{"compound": "Bi2OS2", "space_group": "P4/nmm", "system": "sheet, 1 layer", "lab value": "bulk Bi2OS2 (tetragonal layered, CeOBiS2 type, P4/nmm): band gap 0.99 eV (powder, diffuse reflectance)", "method": "HSE06@PBE", "computed energy gap [eV]": 1.28}
{"compound": "Hg2ZnTe3(010) surface", "space_group": "Imm2", "system": "20.6 Å slab", "method": "r2SCAN", "computed energy gap [eV]": 0.66}
{"compound": "vanadium disilicide (VSi2)", "system": "(001) film, ~10 Å thick, outermost V replaced by Nb", "method": "LDA", "computed energy gap [eV]": 0.00}
{"compound": "NaLi7O4", "space_group": "P-43m", "method": "PBEsol", "computed energy gap [eV]": 4.52}
{"compound": "WSBr", "space_group": "F-43m", "method": "HSE06@PBE", "computed energy gap [eV]": 1.78}
{"compound": "SnGeSe2", "space_group": "Pmc2_1", "system": "sheet, 5 layers thick", "method": "PBE", "computed energy gap [eV]": 0.00}
{"compound": "rhombohedral BiI3", "space_group": "R-3", "lab value": "band gap 1.73 eV (hexagonal, 298 K)", "method": "PBE0@PBE", "computed energy gap [eV]": 3.68}
{"compound": "WMo(110) surface", "space_group": "Cmme", "system": "9.0 Å slab", "method": "LDA", "computed energy gap [eV]": 0.00}
{"compound": "nickel (Ni)", "space_group": "Fm-3m", "system": "(111) slab, 10.0 Å slab", "lab value": "bulk Ni (Fm-3m): band gap 0 eV (a metal, no gap)", "method": "r2SCAN", "computed energy gap [eV]": 0.00}
{"compound": "HfZrSi2O8", "space_group": "I-4m2", "method": "PBE0@PBE", "computed energy gap [eV]": 7.72}
{"compound": "potassium bismuth sulfide (KBiS2)", "space_group": "R-3m", "system": "(11-20) slab, 12.3 Å slab", "lab value": "bulk KBiS2 (R-3m): band gap 1.55 eV (powder, diffuse reflectance)", "method": "r2SCAN", "computed energy gap [eV]": 2.21}
{"compound": "Ga2SeS", "space_group": "P3m1", "system": "sheet, 1-layer slab", "method": "PBE+D3(BJ)", "computed energy gap [eV]": 2.24}
{"compound": "AlGa7As4Sb4", "space_group": "P3m1", "method": "LDA", "computed energy gap [eV]": 0.00}
{"compound": "CdZn4Te5", "space_group": "I-4m2", "method": "HSE06", "computed energy gap [eV]": 1.81}
{"compound": "sodium nitrite (NaNO2)", "space_group": "Imm2", "lab value": "optical gap 3.14 eV (single crystal, 298 K, approximate, optical absorption edge)", "method": "GW (G₀W₀@PBE)", "computed energy gap [eV]": 6.58}
{"compound": "ZrTiO4", "space_group": "Pmn21", "system": "(100) surface, 5.8 Å film", "lab value": "bulk ZrTiO4 (alloy, Pbcn): band gap 3.65 eV (diffuse reflectance at room temperature)", "method": "HSE06", "computed energy gap [eV]": 5.74}
{"compound": "nickel monosilicide (NiSi)", "system": "(001) film, around 11 Å in thickness", "method": "r2SCAN", "computed energy gap [eV]": 0.00}
{"compound": "digallium pentatelluride (Ga2Te5)", "space_group": "I4/m", "lab value": "Ga2Te5 (I4/m): smallest direct gap 1.36 eV (film, optical absorption corrected for scattering)", "method": "HSE06@PBE", "computed energy gap [eV]": 1.25}
{"compound": "orthorhombic tridymite (silica)", "space_group": "C222_1", "system": "(110) slab, 4.4 Å slab", "lab value": "bulk SiO2 (phase not stated): band gap 9.2 eV", "method": "PBE", "computed energy gap [eV]": 5.42}
{"compound": "Pt2Mo-type VNi2", "space_group": "Immm", "method": "LDA", "computed energy gap [eV]": 0.00}
{"compound": "Pb2Ge6S3Se5", "system": "sheet", "method": "HSE06", "computed energy gap [eV]": 1.37}
{"compound": "IrPd(11-20) surface", "space_group": "R-3m", "system": "9.5 Å slab", "method": "PBEsol", "computed energy gap [eV]": 0.00}
{"compound": "Cu2InAlO4(11-20) surface", "space_group": "P-3m1", "system": "7.8 Å slab", "method": "HSEsol", "computed energy gap [eV]": 1.50}
{"compound": "GaAlO3", "space_group": "R3c", "lab value": "GaAlO3 (alloy, R-3c): band gap 6.45 eV (film, XPS energy-loss onset)", "method": "PBEsol+D3", "computed energy gap [eV]": 3.51}